First-principles data

revM11 gives Al4GaInP2Sb4 (space group #8) (on the lattice of InGaAl4Sb4As2) a theoretical electronic band gap of 5.31 eV.
TM gives Al6Cu2NiPt (space group #156) (+0.5% biaxial strain in the (0001) plane) a theoretical electronic band gap of 0.00 eV.
hybrid DFT (HSE06) gives LaLiO2 (space group #129) (on the lattice of LiYO2) a theoretical electronic band gap of 2.12 eV.
r2SCAN-L predicts that LaScO3 (space group Imma) (remark: doubtful: the cell isn't fully relaxed) has a theoretical electronic band gap of 4.17 eV. As measured, LaScO3 (Pnma) has a band gap of 6.0 eV (onset of optical conductivity).
GFN1-xTB (tight binding) gives β-tin silicon (space group #141) a theoretical electronic band gap of 0.00 eV. Measurements on Si (crystalline, Fd-3m) find a band gap of 1.1 eV.
DFT (r2SCAN) predicts that BaGe2Ru2 (space group #70) has a theoretical electronic band gap of 0.00 eV.
hybrid DFT (HSE06) gives NiCl2 (space group P21/c) a theoretical electronic band gap of 2.69 eV. In the lab, NiCl2 (R-3m) shows a band gap of 4.7 eV.
PBEsol+SOC gives Pu2C3-type yttrium sesquicarbide (at 16 GPa) a theoretical electronic band gap of 0.00 eV. In the lab, Y2C3 (Pu2C3 type, I-43d) at ambient pressure shows a band gap of 0 eV (a metal, no gap).
evGW@r2SCAN gives 4H-silicon carbide (+3% shear strain between [1-100] and [11-20]) a theoretical electronic band gap of 3.19 eV. Experiment gives unstrained SiC (4H, P63mc) a band gap of 3.3 eV (indirect).
GLLB-SC predicts that CaSnTe2 (space group #123) (remark: doubtful) has a theoretical electronic band gap of 0.54 eV.
hybrid DFT (HSE06) predicts that AsF3 (space group P63/mmc) has a theoretical electronic band gap of 4.35 eV.
PBEsol+DMFT gives Nb2AlN (space group P63/mmc) a theoretical electronic band gap of 0.00 eV.
optB86b-vdW gives HfNiSi2 (space group #31) a theoretical electronic band gap of 0.00 eV.
HSE12s gives dicobalt boride (Co2B) (space group #140) (-1% uniaxial strain along [110]) (remark: doubtful: the cell isn't fully relaxed) a theoretical electronic band gap of 0.00 eV. In the lab, unstrained Co2B (I4/mcm) shows a band gap of 0 eV (a metal, no gap).
hybrid DFT (HSE06) predicts that C2Cr3N2Ti5 (space group #5) (remark: doubtful) has a theoretical electronic band gap of 0.00 eV.
PBEsol0 predicts that Al2Be8CoIr (space group #115) (remark: doubtful: the k-points may have missed a band edge, or a crossing of bands) has a theoretical electronic band gap of 1.37 eV.
hybrid DFT (HSE06) predicts that Cr3Re2W6 (space group #12) has a theoretical electronic band gap of 0.00 eV.
DFT (r2SCAN) predicts that AlMo4Ti (space group #12) has a theoretical electronic band gap of 0.00 eV.
hybrid DFT (HSE06) predicts that Al4Cu5Pt (space group #156) (-2.4% biaxial strain in the (0001) plane) has a theoretical electronic band gap of 0.00 eV.
SCAN predicts that NbPt (space group #129) has a theoretical electronic band gap of 0.00 eV. Experiment gives NbPt (phase not stated) a band gap of 0 eV (a metal, no gap).
HSE06+D3(BJ) gives S7TeW3Zr (space group #156) (at 1 GPa) a theoretical electronic band gap of 0.00 eV.
hybrid DFT (HSE06) predicts that Al2B3Zr5 (space group #166) (on the lattice of Zr5Al2C3) has a theoretical electronic band gap of 0.00 eV.
r2SCAN+D3(BJ) gives C4H5N3Se5 (space group #2) a theoretical electronic band gap of 1.26 eV.
GW (G₀W₀@LDA) gives CHN5O3 (space group #9) a theoretical electronic band gap of 6.46 eV.